Calculated properties

According to DFT (PBEsol), orthorhombic Al2Mo intermetallic in #69 has a lowest optical phonon at the zone centre (negative if imaginary) of 61.10 cm⁻¹. According to MACE-MPA-0 (machine-learned potential), a 2D form of HfSSe (biaxial in-plane strain ε = +2.4%) has a lowest optical phonon at the zone centre (negative if imaginary) of 108.1 cm⁻¹. According to PET-OMat-S (machine-learned potential), orthorhombic scandium lead silicide (Sc2PbSi) in #31 has a lowest optical phonon at the zone centre (negative if imaginary) of 58.72 cm⁻¹. At the DFT (PBEsol) level, NaH in Fm-3m (-1% biaxial strain in the (001) plane) shows a lowest optical phonon at the zone centre (negative if imaginary) of 494.3 cm⁻¹, a mean electronic relative permittivity of 3.262, a long-wavelength refractive index (mean over directions) of 1.806 and a birefringence (extraordinary less ordinary index) of 0.009. In experiments on unstrained NaH (B1, Fm-3m), the refractive index is 1.47 (at 589 nm). According to r2SCAN meta-GGA, In2PSb in P-4m2 has a lowest optical phonon at the zone centre (negative if imaginary) of 50.82 cm⁻¹. At the Buckingham (force field) level, bronze-phase titania (at 6 gigapascals) shows a lowest optical phonon at the zone centre (negative if imaginary) of 151.9 cm⁻¹. According to DFT-LDA, trigonal MgHg2PAs in #156 has a lowest optical phonon at the zone centre (negative if imaginary) of 47.79 cm⁻¹. At the r²SCAN+D3(BJ)-ATM level, sulvanite-type copper tantalum sulfide in #215 shows a lowest optical phonon at the zone centre (negative if imaginary) of 85.39 cm⁻¹, a mean electronic relative permittivity of 5.946, a long-wavelength refractive index (mean over directions) of 2.438 and a birefringence (extraordinary less ordinary index) of 0.000. Experimentally, Cu3TaS4 (P-43m) has a refractive index of 2.45 (film, at 477 nm, optical interference fringes). At the SevenNet-l3i5 (machine-learned potential) level, rhombohedral MgZn3GeO6 in #160 shows a lowest optical phonon at the zone centre (negative if imaginary) of 52.57 cm⁻¹. According to DFT (PBEsol), rhombohedral NaBiS2 (sodium bismuth disulfide) in #166 (biaxially strained by +0.8% in the (0001) plane) has a lowest optical phonon at the zone centre (negative if imaginary) of 88.57 cm⁻¹, a mean electronic relative permittivity of 8.690 and a long-wavelength refractive index (mean over directions) of 2.948. At the DFT (PBE) level, hexagonal strontium platinum arsenide (SrPtAs) in #194 (uniaxial ε_[1-100] = -3.6%, ε_⊥ = 0) shows a lowest optical phonon at the zone centre (negative if imaginary) of 49.49 cm⁻¹. According to r²SCAN+D3(BJ), CdI2-type MgI2 in P-3m1 (+1.6% biaxial strain in the (0001) plane, other dimensions held) has a lowest optical phonon at the zone centre (negative if imaginary) of 64.94 cm⁻¹. At the DFT (PBEsol) level, monoclinic magnesium cadmium palladium arsenide (Mg4CdPdAs4) in #6 shows a lowest optical phonon at the zone centre (negative if imaginary) of 40.79 cm⁻¹. According to PET-OMAD-S (machine-learned potential), tetragonal In2NSb in #115 has a lowest optical phonon at the zone centre (negative if imaginary) of 69.91 cm⁻¹. According to SevenNet-0 (machine-learned potential), tetragonal LaCuAl3 intermetallic in #107 has a lowest optical phonon at the zone centre (negative if imaginary) of 83.73 cm⁻¹. At the MACE-MPA-0+D3(BJ) (machine-learned potential) level, trigonal Cd2SSe in #156 shows a lowest optical phonon at the zone centre (negative if imaginary) of 33.19 cm⁻¹.